We ran SevenNet-l3i5+D3(BJ) (machine-learned potential) on AsCd₂Ge₂P₃ [No. 5] and found that its E_f is -0.1 eV/atom.

When Ga₂PdSrZn [No. 119] is calculated with GAM, the E_f is -0.3 eV/atom.

We ran r2SCAN on 4H-zinc sulfide and found that its lattice constant a is 3.808 Å, its cell parameter along the c axis is 12.47 Å, its crystallographic density D_x is 4.133 g/cc, its average nearest-neighbor distance ⟨d_NN⟩ is 2.333 Å, its shortest S nearest-neighbour distance is 2.333 Å and its first-shell S bond distance (max.) is 2.338 Å. As measured, ZnS (P63mc) has a = 3.82, c = 12.48 Å (4H). As measured, ZnS (β, hexagonal 6mm, P63mc) has a density of 4.1 g/cm³ (single crystal).

We ran PBEsol on HfPd2Cu [I4/mmm] (remark: without LO-TO splitting) and found that its highest Γ-point phonon frequency is 202 cm⁻¹.

We ran GW (G0W0@HSE06) on Ba₃Nb₂O₉Sr [No. 164] and found that its calculated energy band gap is 5.0 eV.

When CoNiPt₂ [No. 12] is calculated with HSE06, the calculated energy band gap is 0.0 eV.

When HfInZnZr [No. 139] is calculated with HSE06, the compression modulus is 103 GPa.

We ran r²SCAN+rVV10 on RuAg [Pmma] and found that its atomic volume is 15 Å3/atom.

We ran rev-vdW-DF2 on double perovskite tricalcium tungstate (+0.75% shear deformation between [100] and [010]) and found that its calculated energy band gap is 3.2 eV. Experiment gives unstrained Ca3WO6 (P21/c) a band gap of 3.6 eV (powder, diffuse reflectance).

When Zn2SnSiP4 [I-4] is calculated with r2SCAN (remark: without LO-TO splitting), the highest Γ-point phonon frequency is 458 cm⁻¹.

We ran optB88-vdW on HgIn₂Se₂Te₂ [No. 3] and found that its atomic volume is 34 Å3/atom.

When PtTe [No. 166] (under uniaxial strain of +1.2% in the [11̄00] direction) is calculated with HSE06+D3(BJ), the calculated energy band gap is 0.0 eV. Measurements on unstrained PtTe (R-3m) find a band gap of 0 eV (a metal, no gap).